Computed values

Formula & Space group & System & Functional & Remark & Result & experiment \\
\hline
double perovskite Sr$_{2}$InSbO$_{6}$ & - & neutral indium vacancy, 40-atom cell, μ$_{i}$ = μ$_{i}$(pure element) & DFT-r2SCAN & - & formation energy E$_{f}$ 9.26 eV & - \\
Ruddlesden-Popper Sr$_{3}$Mn$_{2}$O$_{7}$ & - & rhenium at the manganese position, 1/8 substitution & DFT-r2SCAN & not the ground state; doubtful & substitution energy 0.02 eV & - \\
K2PbSSe & P21/m & (010) surface, 8.6 Å film & MVS & - & EA 1.24 eV & - \\
ordered Cd$_{0.2}$Zn$_{0.8}$O & I$\bar{4}$ & - & DFT-PBEsol & - & enthalpy of formation -1.36 eV atom⁻¹ & - \\
SrHOCl & P6$_{3}$mc & (11$\bar{2}$0) surface plane, 8.2 Å thin film & HISS & - & EA 1.21 eV & - \\
VGaO$_{2}$ & R$\bar{3}$m & (11$\bar{2}$0) surface plane, 4.1 Å thin film & PET-MAD-S 1.6 (machine-learned potential) & - & E$_{surf}$ 1.52 J/m^2 & - \\
Sc2Cu3Al & P63/mmc & neutral Al-on-Sc antisite, 36-atom cell, from the pure elements & DFT-HSE06 & doubtful: it includes the strain energy of another functional's geometry & formation energy E$_{f}$ 0.04 eV & - \\
B11 TiAu & P4/nmm & Na substituting for Ti, 1 in 16 & PET-MAD-S 1.6 (machine-learned potential) & - & substitution energy 2.26 eV & - \\
ordered In$_{0.25}$Ga$_{0.75}$Se$_{0.5}$S$_{0.5}$ & P$\bar{3}$m1 & neutral indium vacancy, 48-atom host supercell & HSE06+D3(BJ) & - & calculated gap between the highest occupied and lowest unoccupied levels 0.000 eV & - \\
Ruddlesden-Popper barium orthostannate & I4/mmm & yttrium at the barium position, 1/10 substitution & PET-OMat-S (machine-learned potential) & - & substitution energy -0.45 eV & - \\
BaSr2MgSi2O8 & P-3m1 & - & DFT-HSE06 & - & calculated largest spacing between adjacent energy levels near the Fermi level 6.663 eV; calculated gap between the highest occupied and lowest unoccupied levels 6.663 eV & - \\
Sc$_{4}$CSe$_{2}$S & Cmmm & - & DFT-r2SCAN & - & DOS near E$_{F}$ (about ±0.4 eV) 0.348 states/eV per atom; polycrystalline shear modulus in the Voigt-Reuss-Hill approximation 67.68 GPa; VRH Young's modulus 166.1 GPa; energy of mixing ΔE$_{mix}$ (reference states: Sc$_{4}$CSe$_{3}$ and Sc$_{4}$CS$_{3}$, both in space group Cmmm) 60.39 meV/atom; Poisson's ratio (Voigt–Reuss–Hill average) 0.227; polycrystalline P-wave velocity 6.591 km s⁻¹ & - \\
MnNi$_{4}$Si$_{2}$Ge$_{4}$ & I$\bar{4}$2m & - & MACE-MPA-0 (machine-learned potential) & - & K$_{0}$ 128 GPa & - \\
WRuO$_{4}$ & Cmmm & neutral oxygen vacancy (next to 2 Ru and 1 W), 24-atom host supercell & optB88-vdW & - & DOS near E$_{F}$ (about ±0.4 eV) 0.498 states/eV per atom & - \\
ordered Rb$_{0.5}$K$_{0.5}$SbS$_{2}$ & C2 & (100) surface plane, 7.6 Å thin film & DFT-HSE06 & - & calculated direct gap E$_{g}$,dir 2.647 eV & - \\
Hf$_{12}$ZrAl$_{3}$ & P4/mmm & neutral aluminum-on-hafnium antisite defect (site 2 of 5), 32-atom cell, μ$_{i}$ = μ$_{i}$(pure element) & r2SCAN+D3(BJ)-ATM+SOC & doubtful: it includes the strain energy of another functional's geometry & formation energy E$_{f}$ -0.40 eV & - \\
wurtzite indium(III) arsenide & - & - & DFT-PBEsol & - & elastic modulus C$_{44}$ 20.97 GPa; Poisson's ratio (Voigt–Reuss–Hill average) 0.301; polycrystalline P-wave velocity 4.002 km s⁻¹; S-wave velocity of the polycrystalline material 2.135 km s⁻¹; Debye temperature from elastic constants 233.2 K & InAs (F-43m): Poisson's ratio 0.28 (polycrystal), longitudinal speed of sound 4.35 km/s, transverse speed of sound 2.35 km/s; InAs (sphalerite, F-43m): Debye temperature 249 K (0 K) \\
GeO2 & Ima2 & - & DFT-HSE06 & doubtful: two programs disagree under PBEsol & unit-cell parameter a 10.83 Å; unit-cell parameter b 8.478 Å & - \\
PbSnSSe & R$\bar{3}$m & (10$\bar{1}$0) surface plane, 4.8 Å thin film & rSCAN & doubtful: a label or description may not fit the structure that was computed & IP 5.03 eV & - \\
NbW$_{3}$S$_{3}$Se$_{5}$ & Pm & neutral sulfur vacancy (site 3 of 3), 24-atom host supercell & r2SCAN+rVV10 & - & DOS near E$_{F}$ (about ±0.4 eV) 0.282 states/eV per atom & - \\
GaCuO2 & Cmcm & - & GW (G0W0 from PBEsol) & - & calculated E$_{gap}$ 2.13 eV & GaCuO2 (Pna21): band gap 1.47 eV (powder, diffuse reflectance absorption edge) \\
CaNi$_{4}$Ga$_{8}$ & C2/m & neutral gallium vacancy (14-fold site), 26-atom host supercell & DFT-PBEsol & - & DOS near E$_{F}$ (about ±0.4 eV) 0.416 states/eV per atom & - \\
In$_{2}$GaPSb$_{2}$ & I$\bar{4}$m2 & neutral gallium vacancy, 30-atom cell, μ$_{i}$ = μ$_{i}$(pure element) & mBEEF & doubtful: it includes the strain energy of another functional's geometry & formation energy E$_{f}$ 2.71 eV & - \\
ordered Ta$_{0.5}$Nb$_{0.5}$P & C2 & - & DFT-PBEsol & - & polycrystalline shear modulus in the Voigt-Reuss-Hill approximation 121.3 GPa; VRH Young's modulus 305.2 GPa; Poisson's ratio (Voigt–Reuss–Hill average) 0.258 & - \\
MoNiB$_{2}$ & Pnma & - & DFT-r2SCAN & - & calculated E$_{gap}$ 0.00 eV & - \\
SrAu$_{2}$AlSn & P4/nmm & - & DFT-PBEsol & - & average volume per atom 22.6 Å³ per atom & - \\
CsNa$_{2}$H$_{2}$F & Immm & neutral hydrogen vacancy, 30-atom host supercell & DFT-r2SCAN & - & average outward displacement of the defect's nearest neighbors 0.057 Å; maximum host-atom displacement Δr$_{max}$ 0.064 Å & - \\
Fe2TlS2 & I4/mmm & Mn substituting for Fe, 1 in 10 & DFT (LDA) & doubtful: it includes the strain energy of another functional's geometry & substitution energy 0.07 eV & - \\
H$_{2}$MnAsO$_{5}$ & C2/c & neutral arsenic vacancy, 36-atom host supercell & r2SCAN+rVV10 & not the ground state & M$_{tot}$ per cell 11 μ_B; largest single-site spin moment (m$_{max}$) 2.745 μ_B & - \\
Pd$_{3}$Ni$_{7}$ & C2/m & - & PET-OMat-S (machine-learned potential) & - & polycrystalline shear modulus in the Voigt-Reuss-Hill approximation 74.98 GPa; VRH Young's modulus 198.7 GPa; Poisson's ratio (Voigt–Reuss–Hill average) 0.325; polycrystalline P-wave velocity 5.403 km s⁻¹; S-wave velocity of the polycrystalline material 2.752 km s⁻¹; Debye temperature from elastic constants 398.3 K & - \\
Y$_{2}$AgNi$_{3}$Ge$_{4}$ & C222 & aluminum at the germanium position (site 2 of 3), 1/12 substitution & vdW-DF-C09 & doubtful: it includes the strain energy of another functional's geometry & substitution energy -0.18 eV & - \\
K$_{2}$Li$_{4}$LuScSb$_{4}$ & C2/m & - & DFT-PBEsol & doubtful & electron effective mass 0.77 mₑ & - \\